DFT results

| formula | space group | system | experiment | functional | result |
|---|---|---|---|---|---|
| aluminium oxychloride | Pmmn | uniaxially strained by +2% along [100] | unstrained AlOCl (Pmmn): volume = 16.71 Å³/atom (diffraction) | r2SCAN+rVV10 | atomic volume 14.8 Å³ per atom |
| TaTiSi2 | Cmmm | - | - | DFT (PBEsol) | electronic DOS in a window of about ±0.2 eV centered on the Fermi energy 0.521 states/eV per atom; average band velocity magnitude at EF 4.495 10⁵ m/s |